DFT results

Q: What does DFT-HSE06 give for a neutral Sr_{i} center in SrAlNbO5 (C2/c, monoclinic) (32-atom cell, from the pure elements)?
A: The formation energy is 1.47 eV.

Task: estimate the DFT-HSE06 result for Au2MgGeS3Se (Cm, monoclinic).
Answer: volume 23.2 Å³/atom

Task: estimate the AM05 result for Cs2SrSe2O8 (R-3m, rhombohedral) (remark: doubtful: it includes the strain energy of another functional's geometry).
Answer: formation energy -1.34 eV/atom

Task: estimate the DFT-PBEsol result for a (11-20)-oriented Ba2AuSi surface (R3m, rhombohedral) (4.4 Å film).
Answer: theoretical band gap 0.00 eV

Q: What does HISS give for a thin film exposing the (100) face of AlB2P2As (about 9 Å thick (on the ordered crystal's own axes)) (remark: doubtful: the gap is so narrow that the bands may be crossed or inverted)?
A: The theoretical smallest direct gap is 1.192 eV.

Task: estimate the DFT-r2SCAN result for Mg4TiIn (Amm2).
Answer: density 3.327 g/cm³, mean distance to the nearest neighbour 3.071 Å, lattice constant a 5.058 Å, lattice constant b 3.105 Å, lattice constant c 16.52 Å and mean distance from Ti to its 12 nearest neighbours 3.097 Å

Task: estimate the DFT (LDA) result for a thin film exposing the (001) face of Nb8Pd (about 14 Å thick ({110} on the underlying cubic axes)).
Answer: work function 4.78 eV

Q: What does DFT-PBEsol give for a neutral V_{Fe} center in FeCoGa (I4mm, tetragonal) (27-atom cell, from the pure elements)?
A: The formation energy is 0.92 eV.

Q: What does DFT-r2SCAN give for a (101)-oriented MnRu5Ga4 surface (P4/mmm, tetragonal) (11.7 Å film) (remark: doubtful)?
A: The surface energy is 2.46 J/m2.

Q: What does DFT-r2SCAN give for a neutral In-on-Ba antisite in Ba2Ag4InSn3 (P-4m2) (30-atom cell, from the pure elements)?
A: The formation energy is 3.04 eV.

Q: What does HSE06+D3(BJ) give for ZrTe2S (P21/m)?
A: The theoretical band gap is 0.00 eV.

Q: What does DFT (LDA) give for a P_{Se} center (6-fold site) in a sheet of Bi2Se2Te (1 in 14) (remark: doubtful)?
A: The net spin moment of the cell is 0.001 μB and the largest spin moment on one atom is 0.000 μB.

Q: What does DFT-PBEsol give for a (100)-oriented HfMoGe surface (Pnma, orthorhombic) (7.0 Å film)?
A: The surface energy is 2.95 J/m2.

Q: What does DFT-r2SCAN give for the (11-20) surface of MnRh3Ga2 (P-3m1) (4.2 Å film)?
A: The density of states within about 0.2 eV of the Fermi level is 0.701 states/eV per atom, the spin polarisation near the Fermi level is 13.95 % and the largest spin moment on one atom is 3.985 μB.

Task: estimate the BEEF-vdW result for a two-dimensional crystal of WVS4 (Pmma, orthorhombic) (1 layer).
Answer: density of states within about 0.2 eV of the Fermi level 0.520 states/eV per atom

Q: What does DFT-HSE06 give for Zn3CoTe4O12 (P-1, triclinic)?
A: The net magnetic moment is 0.15 μB/atom.

Task: estimate the PET-OMAD-S (machine-learned potential) result for In3AlSb2As2 (Amm2).
Answer: formation energy -0.14 eV/atom

Task: estimate the MACE-MPA-0 (machine-learned potential) result for a neutral Ag vacancy in Ag4SnSe5 (I4/m) (40-atom cell, from the pure elements).
Answer: formation energy 0.52 eV

Task: estimate the DFT-HSE06 result for a Sb_{Se} center (next to 2 Mg and 2 Zn) in Mg3Zn3S4Se2 (Cm, monoclinic) (1 in 6).
Answer: theoretical widest gap near the Fermi level 1.202 eV, theoretical gap between filled and empty levels 1.202 eV, net spin moment of the cell 1 μB and largest spin moment on one atom 0.317 μB

Task: estimate the rev-vdW-DF2 result for ordered As2S1.5Te1.5 (Cm, monoclinic).
Answer: lattice constant a 18.87 Å, lattice constant b 3.862 Å, lattice constant c 6.818 Å, density 5.256 g/cm³, mean distance to the nearest neighbour 2.578 Å and β of the conventional cell 97.93 °

Q: What does DFT-PBEsol give for Mg3ZnCd2S3Se3 (Cm, monoclinic)?
A: The volume is 24.4 Å³/atom.

Task: estimate the DFT-HSE06 result for the (010) surface of Au8CuGe2 (C2/m) (5.3 Å film).
Answer: density of states within about 0.2 eV of the Fermi level 0.224 states/eV per atom

Experiment gives CdSe0.6Te0.4 (hexagonal, P63mc) a band gap of 1.55 eV (film, optical absorption).
Task: estimate the HISS result for a (100)-oriented ordered CdSe0.6Te0.4 surface (I-4m2, tetragonal) (4.4 Å film).
Answer: theoretical smallest direct gap 2.830 eV

Task: estimate the DFT-PBEsol result for Zr substituting for Y (14-fold site) in Y6NiIn2 (P-62m) (1 in 18).
Answer: substitution energy 0.20 eV

Q: What does DFT-r2SCAN give for Rb substituting for K (site 1 of 2) in K2ScTlCl6 (R3) (1 in 8)?
A: The substitution energy is -0.05 eV.

Task: estimate the DFT-HSE06 result for a neutral Zr_{Hf} center in YHf2Zr3N6 (P-1, triclinic) (36-atom cell, from the pure elements) (remark: doubtful: it includes the strain energy of another functional's geometry).
Answer: formation energy -0.18 eV

Task: estimate the SCAN+rVV10 result for a neutral V_{Ge} center in Ti3TaGe2Si6 (C222, orthorhombic) (24-atom cell, from the pure elements) (remark: doubtful: it includes the strain energy of another functional's geometry).
Answer: formation energy 2.29 eV

Task: estimate the DFT-HSE06 result for a neutral V_{Cu} center in La2Cu3Al (P63/mmc, hexagonal) (36-atom cell).
Answer: density of states within about 0.4 eV of the Fermi level 0.404 states/eV per atom

Q: What does DFT-HSE06 give for a (100)-oriented Pd8Cu2In surface (C2/m, monoclinic) (19.8 Å film) (remark: doubtful: it includes the strain energy of another functional's geometry)?
A: The surface energy is 1.53 J/m2.

Task: estimate the HSE12s+SOC result for a (010)-oriented α-rubidium telluride surface (Pnma, orthorhombic) (11.0 Å film) (remark: doubtful: it includes the strain energy of another functional's geometry).
Answer: surface energy 0.20 J/m2

Q: What does DFT-PBEsol give for AuSnSb (P213, cubic)?
A: The bulk modulus is 83 GPa.

Q: What does DFT-r2SCAN give for the (110) surface of Mg3La4Ge (P4/mmm) (11.1 Å film)?
A: The density of states within about 0.2 eV of the Fermi level is 0.835 states/eV per atom.